{"compound": "orthorhombic Hf₂TaC₃", "space_group": "Immm", "method": "PET-OMAD-S (machine-learned potential)", "atomic volume [Å^3/atom]": 11.7}
{"compound": "cubic LiF (lithium fluoride)", "space_group": "Fm-3m", "system": "uniaxially strained by -0.8% along [001]", "experiment": "unstrained LiF (Fm-3m): volume = 8.17 Å³/atom (diffraction)", "method": "GGA-PBEsol", "atomic volume [Å^3/atom]": 8.0}
{"compound": "Sn4Ge3Si5", "space_group": "Cm", "method": "PET-MAD-S 1.6 (machine-learned potential)", "atomic volume [Å^3/atom]": 26.8}
{"compound": "tetragonal Cd₄Mg₃ZnTe₈", "space_group": "I-4m2", "system": "at 1 gigapascals", "method": "MACE-MPA-0+D3(BJ) (machine-learned potential)", "atomic volume [Å^3/atom]": 32.8}
{"compound": "tetragonal Ta₂O₅ (ditantalum pentoxide)", "space_group": "I4/mmm", "experiment": "Ta2O5 (Pmmm): volume = 12.73 Å³/atom (diffraction)", "method": "DFT-LDA", "atomic volume [Å^3/atom]": 18.5}
{"compound": "Sr2CuCl4I2", "space_group": "I4/mmm", "method": "rVV10", "atomic volume [Å^3/atom]": 32.2}
{"compound": "tetragonal CaPd₂P₂", "space_group": "I4/mmm", "method": "r²SCAN", "atomic volume [Å^3/atom]": 16.8}
{"compound": "Li3VNi3O8", "space_group": "R-3m", "method": "r2SCAN+rVV10", "atomic volume [Å^3/atom]": 9.0}